First-principles data

Calculations on monoclinic MnLi2O2F [#9] (+1% biaxial strain in the (001) plane) with CHGNet 0.3.0 (machine-learned potential) yield a volume of 9.5 Å³/atom.
With DFT-PBEsol, we obtain for tetragonal AuYSb2 [#129] a volume of 23.3 Å³/atom.
With DFT-PBEsol, we obtain for trigonal ordered Si0.5Ge0.5 [#156] a formation energy of 0.02 eV/atom.
Calculations on zincblende zinc sulfide [#216] with PET-OMat-S (machine-learned potential) (remark: without LO-TO splitting) yield a highest zone-center phonon frequency of 260 cm-1. Experimentally, ZnS (F-43m) has a highest zone-centre phonon of 277 cm⁻¹ (Raman scattering at room temperature).
With LDA (VWN), we obtain for ZrTaCl6 [Fm-3m] a density of states within about 0.2 eV of the Fermi level of 0.521 states/eV per atom.
With PBE+U, we obtain for KV4O9 [Pmn21] a largest spin moment on one atom of 1.050 μB.
Calculations on rhombohedral NbZrPb2O6 [#160] with SevenNet-l3i5 (machine-learned potential) yield a shear modulus (Hill average) of 37.90 GPa, a Young's modulus (Hill average) of 103.2 GPa and an energy relative to the Fm-3m structure of -9.33 meV/atom.
With DFT-PBE, we obtain for scandium aluminate perovskite a volume of 9.6 Å³/atom. Experiment gives ScAlO3 (Pnma) a volume of 9.30 Å³/atom (diffraction).
Calculations on cubic ZnBe3Se4 [#215] with DFT-r2SCAN yield a mean electron effective mass of 0.40 m_e.
With DFT-r2SCAN, we obtain for a sheet of antimony triiodide (-0.8% biaxial strain in its plane) an energy relative to the unstrained cell of 0.537 meV/atom and a mean in-plane stress, positive in tension of -0.163 N/m.
With PET-OMat-S (machine-learned potential), we obtain for tetragonal AgCo [#123] a volume of 14.5 Å³/atom.
With PBE+D4, we obtain for orthorhombic antimony trioxide [#43] (on the lattice of Au2O3) a hole mass (harmonic mean over directions) of 0.385 m_e.
Calculations on cubic Zn3Mo [#221] with rev-vdW-DF2 yield a bulk modulus of 143 GPa.
With DFT-PBEsol, we obtain for orthorhombic ordered Pb3SnSe1.5Te2.5 [#38] (-0.5% biaxial strain in the (001) plane) a longest distance from Se to its first shell of neighbours of 3.128 Å and a strain normal to the (001) plane of 0.057 %.
Calculations on cubic PbK2ClF6 [#225] with DFT-PBEsol yield a lowest optical phonon at the zone centre (negative if imaginary) of -107.0 cm⁻¹.
Calculations on C15 V2Ta [#227] (+2% uniaxial strain along [001]) with AM05 yield a density of states within about 0.2 eV of the Fermi level of 1.492 states/eV per atom, an energy relative to the unstrained cell of 2.408 meV/atom and a uniaxial stress, positive in tension of 2.914 GPa.
Calculations on rhombohedral ordered Zr0.8Ti0.2O2 [#166] with rigid-ion Morse (force field) yield a bulk modulus of 285 GPa.
Calculations on alpha-Si3N4 [P31c] (-1.2% uniaxial strain along [0001]) with PET-OMat-S+D3(BJ) (machine-learned potential) yield a volume of 10.4 Å³/atom. Measurements on unstrained Si3N4 (P31c) find a volume of 10.49 Å³/atom (diffraction).
Calculations on hexagonal Mo2WN3 [#187] with MACE-MPA-0 (machine-learned potential) yield a formation energy of -0.34 eV/atom.
With r2SCAN0, we obtain for tetragonal NiPtHf2Ge2 [#115] (+1% biaxial strain in the (001) plane) a computed band gap of 1.34 eV.
Calculations on tetragonal NbSiC2 [#115] with MACE-MPA-0 (machine-learned potential) yield a shear modulus (Hill average) of 38.51 GPa, a Young's modulus (Hill average) of 106.0 GPa, an elastic constant C11 of 219.1 GPa, an elastic constant C12 of 83.19 GPa, an elastic constant C13 of 117.9 GPa and an elastic constant C33 of 219.5 GPa.
Calculations on rhombohedral ordered InP0.625As0.25Sb0.125 [#160] with vdW-DF-C09 yield a formation energy of -0.13 eV/atom.
With MEAM (force field), we obtain for L10 PtCo [#123] (at 3 GPa) a volume of 13.3 Å³/atom. In experiments on PtCo (P4/mmm) at ambient pressure, the volume is 13.34 Å³/atom (diffraction).
With DFT-r2SCAN, we obtain for rhombohedral Al2B3As5 [#160] a volume of 17.2 Å³/atom.